Crystal & Space group & lab value & Functional & Remark & Result \\
\hline
2H-tungsten(IV) selenide & - & formation enthalpy = -185.3 kJ/mol, or -0.6402 eV/atom (298 K) & r2SCAN+D3(BJ) & - & formation energy from the elements -0.62 eV atom⁻¹ \\
orthorhombic Rb$_2$PdF$_3$I & Amm2 & - & r2SCAN & without LO-TO splitting & maximum zone-center phonon frequency (no LO-TO splitting) 501 cm⁻¹ \\